Formula & Symmetry & Case & Method & Remark & Result & measured \\
\hline
tetragonal GeTiO$_3$ & P4mm & - & HSE06 hybrid DFT & - & calculated minimum direct energy gap 4.026 eV & - \\
trigonal Si$_2$CGe & P3m1 & -2.4% [0001] uniaxial strain & DFT-LDA & - & density of states N(E) averaged over approximately E$_F$ ± 0.2 eV 0.204 states/eV per atom; avg. Fermi velocity v$_F$ 5.095 10⁵ m/s; E$_{strain}$ 7.486 meV atom⁻¹; uniaxial stress (tension positive) -7.351 GPa & - \\
CdZnTe2 & R3m & - & AM05 & - & mean atomic volume 31.3 Å^3/atom & - \\
Sn$_2$GeMgO$_4$ & - & free-standing 2D crystal & GGA-PBEsol & - & calculated minimum direct energy gap 2.532 eV & - \\
C40 niobium disilicide & P6$_4$22 & - & GGA-PBE & - & mean atomic volume 14.8 Å^3/atom & volume 14.60 Å³/atom (diffraction) \\
rhombohedral cadmium indium aluminum oxide CdInAlO$_4$ & R3m & - & MACE-MPA-0 (machine-learned potential) & - & mean atomic volume 12.7 Å^3/atom & - \\
GeSi4C5 & P3m1 & - & GGA-PBEsol & - & mean atomic volume 10.7 Å^3/atom & - \\
HfSiO4 & C2 & - & GGA-PBE & - & hole effective mass m$_h$* harmonically averaged over directions 1.587 m₀ & - \\
gamma-CuBr & F-43m & +2% biaxial strain in the (111) plane & PET-MAD-S 1.6 (machine-learned potential) & - & mean atomic volume 22.9 Å^3/atom & unstrained CuBr (F-43m): volume 23.03 Å³/atom (diffraction) \\
CrSbS$_3$ (chromium antimony trisulfide) & - & free-standing 2D crystal & GGA-PBEsol & doubtful & work function Φ 5.09 eV & - \\
SbBiSeTe2 & - & sheet & HSEsol & - & calculated minimum direct energy gap 1.389 eV & - \\
monoclinic iridium platinum palladium silicide IrPt$_2$PdSi$_4$ & Pm & +1.5% [001] uniaxial strain & DFT-LDA & - & density of states N(E) averaged over approximately E$_F$ ± 0.2 eV 0.255 states/eV per atom & - \\